First-principles data

Formula, Space group, Functional, Result, measured
AlSbO4, I4_1md, DD-r2SCANH with spin-orbit coupling, offset of the lowest direct gap above the band gap computed with DD-r²SCANH 0.00 eV, -
Ra2YBiO6, Fm-3m, r2SCAN, density ρ 8.57 g/cc; E_compound − E_competing phases -119 meV/atom; cohesive energy of the solid 5.23 eV atom⁻¹, -
Ag2Se, P6_3/m, r2SCAN, density ρ 5.71 g/cc; E_compound − E_competing phases 77 meV/atom; cohesive energy of the solid 2.81 eV atom⁻¹, "Ag2Se (P212121): cohesive energy 2.91 eV per atom (heats of formation); Ag2Se (naumannite, P212121): density 8.24 g/cm³ (calculated from X-ray cell)"
Ta5Os4Ir4Pt3, P-42m, PBE, density ρ 20.21 g/cc; E_compound − E_competing phases 53 meV/atom; cohesive energy of the solid 7.98 eV atom⁻¹; DOS(EF) 0.62 per eV per atom, -
InSnI3, R3c, r2SCAN, E_f -0.50 eV atom⁻¹, -
CaZrO3, R3c, HSE06, atomic volume 13.2 A^3/atom, CaZrO3 (Pm-3m): volume 12.99 Å³/atom (diffraction)
LiFe6PdN2, Cmme, r2SCAN, net magnetic moment μ 1.68 μB/atom, -
Bi2Cd2Zr3S11, P-3m1, r2SCAN+rVV10, E_f -1.16 eV atom⁻¹, -
Ba5Fe2Po2O6, I4/mmm, r2SCAN, atomic volume 21.5 A^3/atom, -
Li2SrEuF6, R32, r2SCAN, atomic volume 11.4 A^3/atom, -
NaEuAu2, Amm2, r2SCAN, net magnetic moment μ 1.79 μB/atom, -
Zr4AsP3, P-3m1, r2SCAN, density ρ 5.76 g/cc; E_compound − E_competing phases 58 meV/atom; cohesive energy of the solid 5.94 eV atom⁻¹; DOS(EF) 0.35 per eV per atom, -
KBiO2, R-3m, r2SCAN, E_f -1.37 eV atom⁻¹, -
Nd2O3, Pmma, r2SCAN, density ρ 7.19 g/cc, "Nd2O3 (hexagonal, P-3m1): density 7.24 g/cm³ (298 K)"
Pd3TeO6, R-3m, HSE06+D3, net magnetic moment μ 0.00 μB/atom, -
FeO2H, Pnnm, r2SCAN, largest altermagnetic band splitting 0.47 eV; average altermagnetic (AM) splitting of opposite-spin bands 0.109 eV; E(lowest non-altermagnetic order) − E(lowest altermagnetic order) 49.7 meV per magnetic atom, -